{"compound": "Ti2CuAg3", "space_group": "P-6m2", "system": "+1.5% biaxial strain in the (11-20) plane, other dimensions held", "method": "r²SCAN", "theoretical electronic band gap [eV]": 0.00}
{"compound": "PdSbSe", "space_group": "Pmn21", "method": "GGA-PBEsol", "bulk modulus K [GPa]": 100}
{"compound": "SrCa5P3At3", "space_group": "Cm", "system": "at 6 GPa", "method": "GGA-PBEsol", "mean atomic volume [A^3/atom]": 26.8}
{"compound": "SnGe6Si", "space_group": "I-4", "system": "+1% biaxial strain in the (001) plane", "method": "r²SCAN", "remark": "without LO-TO splitting", "highest phonon wavenumber at q = 0 (without LO–TO splitting) [cm^-1]": 366}
{"compound": "CdO", "space_group": "R3m", "method": "GGA-PBEsol", "mean atomic volume [A^3/atom]": 16.1, "observed": "CdO (Fm-3m): volume 12.94 Å³/atom (diffraction)"}
{"compound": "PbNb2O6", "space_group": "C2/m", "system": "-1.5% biaxial strain in the (001) plane", "method": "GGA-PBEsol", "theoretical electronic band gap [eV]": 2.47}
{"compound": "Ba2Sr2Ag", "space_group": "P4/mmm", "method": "GGA-PBEsol", "formation energy from the elements [eV per atom]": -0.07}
{"compound": "CuPd3", "space_group": "I4/mmm", "method": "PET-OMat-S (machine-learned potential)", "mean atomic volume [A^3/atom]": 14.5}